Simulation summary

DFT (PBEsol) gives cubic ZnCo2S4 (space group No. 227) a theoretical E_gap of 0.53 eV.

In the lab, SnO2 (P42/mnm) shows a band gap of 3.6 eV (300 K, optical). HSE06@PBE predicts that SnO2 (space group P6222) has a theoretical E_gap of 3.73 eV.

DFT (r2SCAN) gives monoclinic Ga2Al2GeO8 (space group No. 12) (at the lattice parameters of Ga2Al2SiO8) a static dielectric constant ε0 of 8.7.

DFT (PBE) gives Sn2Ge2SeS (space group P4mm) (remark: doubtful: it includes the strain energy of another functional's geometry) an enthalpy of formation of 0.03 eV atom⁻¹.